First-principles data

Crystal & Symmetry & System & Functional & Remark & V/N [A^3/atom] & lab value \\
\hline
Mg3ZnTe4 & Cm & - & PBEsol+D3 & - & 31.0 & - \\
KIBr & C2/m & - & BLYP & doubtful & 52.1 & - \\
Nb₂HfN₃ & P6̄m2, no. 187 & - & DFT-LDA & - & 10.5 & - \\
ordered Ge₀.₂₅Sn₀.₇₅O₂ & C2/m, no. 12 & - & DFT (r2SCAN) & - & 11.4 & - \\
Au3Ag4 & Immm & - & DFT (PBEsol) & - & 16.8 & - \\
CuNiTe & F4̄3m, no. 216 & under biaxial strain of -1% in the (001) plane & rMS-RPBEl & - & 16.2 & - \\
ZrGa2-type Al₂Ti & - & under biaxial strain of -3% in the (100) plane & AM05 & - & 14.9 & unstrained Al2Ti (Cmmm): volume = 16.09 Å³/atom (diffraction) \\
SnGa₄Sb₂Se & I4̄2m, no. 121 & - & DFT-LDA & - & 26.8 & - \\